First-principles data

When UCo3 (R-3m) is calculated with LDA, the theoretical band gap E_g is 0.00 eV.
When cubic WInCl₆ (#216) is calculated with HSE06, the theoretical band gap E_g is 0.00 eV.
When trigonal MgMoF₆ (#163) (-1.6% biaxial strain in the (0001) plane) is calculated with PBEsol+DMFT, the theoretical band gap E_g is 0.99 eV.
We ran HSE06 on rhombohedral Ga₂B₂N₃As (#160) and found that its theoretical band gap E_g is 0.57 eV.
We ran r2SCAN on alpha-Sr₂VO₄ (#139) (-0.75% biaxial strain in the (001) plane) and found that its theoretical band gap E_g is 0.00 eV. Experiment gives Sr2VO4 (I4/mmm) a band gap of 0.2 eV (film, optical conductivity).
We ran PBEsol+DMFT on Pb2HfNbO6 (P4/mmm) and found that its theoretical band gap E_g is 0.00 eV.
We ran rVV10 on tetragonal Ta₅W₄Al (#123) and found that its theoretical band gap E_g is 0.00 eV.
When Pt3Zn2Sn (P-3m1) (on the lattice of Co3Zn2Sn) is calculated with PBEsol, the theoretical band gap E_g is 0.00 eV.
We ran HSEsol on triclinic SnGeSi₆ (#1) and found that its theoretical band gap E_g is 0.96 eV.
We ran r2SCAN on rhombohedral Cs₂Rb₂HgSb₂ (#166) (+2% biaxial strain in the (0001) plane, other dimensions held) and found that its theoretical band gap E_g is 1.00 eV.
We ran DD-RSH-CAM on rhombohedral ScWN₃ (#161) (on the lattice of YWN3) and found that its theoretical band gap E_g is 2.19 eV.
When Hf2CuCo3 (P63/mmc) is calculated with r2SCAN, the theoretical band gap E_g is 0.00 eV.
When trigonal HfZrFe₄ (#164) is calculated with HISS, the theoretical band gap E_g is 0.00 eV.
We ran HSE06 on rhombohedral Mg₂Zn₂S₃Te (#160) (on the lattice of Mg2Cd2S3Te) and found that its theoretical band gap E_g is 1.09 eV.
We ran evGW0@r2SCAN on tetragonal Mg₂ZnSe₂Te (#119) and found that its theoretical band gap E_g is 3.37 eV.
When tetragonal LiAg₂TaSe₄ (#82) is calculated with GW (G0W0 from r2SCAN), the theoretical band gap E_g is 2.15 eV.
When triclinic C₁₄H₁₂N₂O₄ (#2) is calculated with HSE06+D3 (remark: doubtful: the cell may not be fully relaxed), the theoretical band gap E_g is 4.20 eV.
We ran PBEsol+DMFT on tetragonal SrLaRu₂Pb₂ (#99) and found that its theoretical band gap E_g is 0.00 eV.
We ran HSE06 on orthorhombic Cr₂Pd₃Pt₃ (#69) (spins ferromagnetic) and found that its theoretical band gap E_g is 0.00 eV.
When monoclinic SrHOCl (#12) is calculated with HSE06, the theoretical band gap E_g is 6.42 eV.
When rhombohedral CdHg₃S₂Te₂ (#160) (-1% uniaxial strain along [1-100]) is calculated with HSE06, the theoretical band gap E_g is 0.00 eV.
We ran HSE06@PBE on NaCaHfNbO6 (F-43m) and found that its theoretical band gap E_g is 4.44 eV.
We ran LDA on cubic Sc₃In (#221) and found that its theoretical band gap E_g is 0.00 eV.
When fergusonite YNbO4 (C2/c) (+3.38% shear strain between [100] and [010]) is calculated with r2SCANh, the theoretical band gap E_g is 5.07 eV. In the lab, unstrained YNbO4 (C2/c) shows a band gap of 4.1 eV.